When bismutocolumbite (BiNbO4) is calculated with r²SCAN (remark: doubtful), the average electron effective mass is 1.08 m_e.
When Co2NiCu [Pmm2, #25] (biaxial ε_∥ = -3.6%, (001) plane) is calculated with r²SCAN, the average volume per atom is 10.5 Å^3/atom.
When MgTiGeO5 [Amm2, #38] (biaxial ε_∥ = +1.2%, (010) plane) is calculated with rigid-ion Morse (force field), the strain energy is 2.122 meV/atom and the ⟨σ_∥⟩ (tension positive) is 2.494 GPa.
We ran PBE on ordered Mg0.5Zn0.5Te [P3m1, #156] (biaxial ε_∥ = +1%, (0001) plane) and found that its strain perpendicular to the (0001) plane is -0.634 %.
When ordered Ta0.2Nb0.8P [C2/m, #12] is calculated with r²SCAN, the ρ is 7.191 g/cm³, the mean nearest-neighbour distance is 2.478 angstrom, the a-axis lattice constant is 11.94 angstrom, the lattice constant b is 3.553 angstrom, the c is 8.741 angstrom and the lattice angle β of the conventional cell is 118.2 degrees.
When BaCd4La [F-43m, #216] is calculated with PET-MAD-S 1.6 (machine-learned potential), the average volume per atom is 27.5 Å^3/atom.
We ran PBEsol on InGa5N6 [Cm, #8] (+3% [001] uniaxial strain) and found that its average volume per atom is 12.2 Å^3/atom.
Experiment gives BaTiO3 (Pm-3m) a band gap of 3.41 eV (thermal gap from high-temperature equilibrium conductivity (above 600 C), conductivity minimum vs PO2). We ran GW (G0W0 from PBE) on cubic BaTiO3 and found that its computed smallest valence-to-conduction band gap at the same k-point is 3.157 eV.
When Mn2Fe3 [Fmmm, #69] (+1.2% [010] uniaxial strain) is calculated with PBEsol, the distance from manganese to the furthest atom in its first coordination sphere is 2.421 angstrom and the average transverse strain is -0.342 %.
We ran GLLB-SC on ordered Ga0.5Al0.5Sb [P-4m2, #115] (at 1 GPa) and found that its computed VBM–CBM gap is 0.78 eV.
When YAlN2 [I4_1/amd, #141] is calculated with SevenNet-l3i5 (machine-learned potential), the heat of formation is -1.24 eV atom⁻¹.
We ran LDA on In3As2Sb [Cm] (remark: doubtful: it includes the strain energy of another functional's geometry) and found that its heat of formation is -0.12 eV atom⁻¹.
We ran MACE-MPA-0 (machine-learned potential) on GaGeSiO6 [P2] (+1.5% biaxial strain in the (010) plane) and found that its strain energy is 1.178 meV/atom and its ⟨σ_∥⟩ (tension positive) is 0.745 GPa.
When Co3NiCu [R3m, #160] (+0.8% [0001] uniaxial strain) is calculated with PBEsol, the density of states N(E) averaged over approximately E_F ± 0.2 eV is 0.902 states/eV per atom, the spin polarisation near the Fermi level is -65.16 %, the maximum local spin moment is 1.708 μ_B and the strain energy is 0.535 meV/atom.
We ran r²SCAN on ordered Hf0.25Zr0.75S2 [Amm2, #38] and found that its computed VBM–CBM gap is 1.17 eV.
As measured, Cu2Se (phase not stated) has a band gap of 1.2 eV (possibly direct). When Cu2Se [Pn-3m, #224] is calculated with PBE+U, the computed VBM–CBM gap is 1.98 eV.
We ran PBE+U on CsFeTiF6 [Imma] and found that its a-axis lattice constant is 7.457 angstrom, its lattice constant b is 7.717 angstrom and its c is 10.79 angstrom.
We ran PBEsol on ordered EuS0.5Te0.5 [P4/mmm, #123] (+2% strain along the [001] axis, no transverse cell relaxation) (remark: doubtful) and found that its density of states N(E) averaged over approximately E_F ± 0.2 eV is 0.051 states/eV per atom and its spin polarisation near the Fermi level is 98.89 %.
We ran PBE on InGaN2 [Pmn21] (-1% uniaxial strain along [010]) and found that its a-axis lattice constant is 3.399 angstrom, its lattice constant b is 5.886 angstrom, its c is 5.492 angstrom, its ρ is 6.424 g/cm³, its mean nearest-neighbour distance is 2.009 angstrom and its shortest Ga–X distance (X in the first shell) is 1.943 angstrom.
Experiment gives CdSe (P63mc) a band gap of 1.75 eV (wurtzite, 298 K). When wurtzite CdSe [P63mc] is calculated with HSE03, the computed VBM–CBM gap is 1.32 eV.
We ran MACE-MPA-0 (machine-learned potential) on fluorite IrO2 (remark: doubtful: the cell is unstable against strain in DFT) and found that its polycrystalline shear modulus in the Voigt-Reuss-Hill approximation is 140.7 GPa, its VRH Young's modulus is 366.9 GPa, its Hill-averaged Poisson ratio is 0.304, its speed of sound (longitudinal, polycrystalline) is 6.348 km/s, its transverse acoustic velocity v_T in polycrystalline form is 3.368 km/s and its θ_D from the mean sound velocity is 520.0 K.
When V2TaTiC4 [C2/m] is calculated with PET-OMat-S (machine-learned potential), the heat of formation is -0.62 eV atom⁻¹.
We ran LDA on IrLi3N [Pm-3m, #221] and found that its density of states N(E) averaged over approximately E_F ± 0.2 eV is 0.982 states/eV per atom, its spin polarisation near the Fermi level is -39.50 % and its maximum local spin moment is 0.618 μ_B.
When ordered Sn0.5Ge0.5N [Ima2, #46] (sheared by +2.4% between the [001] and [100] axes) is calculated with PBEsol, the average electron effective mass is 0.26 m_e.
We ran PBE+D3(BJ) on In2SSe2 [P-3m1, #164] and found that its polycrystalline shear modulus in the Voigt-Reuss-Hill approximation is 15.10 GPa, its VRH Young's modulus is 39.38 GPa, its second-order elastic constant C11 is 89.14 GPa, its second-order elastic constant C12 is 34.28 GPa, its second-order elastic constant C13 is 15.12 GPa and its second-order elastic constant C33 is 34.94 GPa.
In the lab, TiO2 (P42/mnm) shows a volume of 10.40 Å³/atom (diffraction). When TiO2 [P3121] is calculated with PBE, the average volume per atom is 20.2 Å^3/atom.
When RbKSe3 [Cmc2_1, #36] (at the lattice parameters of RbKS3) is calculated with HSE06@PBE, the computed smallest valence-to-conduction band gap at the same k-point is 1.547 eV.
When Sc4Al3N7 [R-3m, #166] (ordered R-3m structure with 29% unlike-atom pairs) is calculated with r²SCAN0, the computed smallest valence-to-conduction band gap at the same k-point is 3.745 eV.
When SnSi5Ge6 [Cm] (+0.5% uniaxial strain along [010]) is calculated with PBEsol, the a-axis lattice constant is 13.22 angstrom, the lattice constant b is 4.010 angstrom, the c is 11.28 angstrom, the ρ is 4.266 g/cm³, the mean nearest-neighbour distance is 2.415 angstrom and the shortest Si–X distance (X in the first shell) is 2.376 angstrom.
We ran PET-OMAD-S (machine-learned potential) on In2BSb3 [P-3m1, #164] (biaxial ε_∥ = +2%, (11-20) plane) and found that its strain energy is 4.228 meV/atom and its ⟨σ_∥⟩ (tension positive) is 1.433 GPa.
We ran PBEsol on MnSnTa2O8 [C2/m, #12] (ferromagnetic (010) planes stacked antiferromagnetically) and found that its magnetic moment is 0.00 μB/atom.
When HfWN2 [P-6m2] is calculated with SevenNet-0 (machine-learned potential), the heat of formation is -0.89 eV atom⁻¹.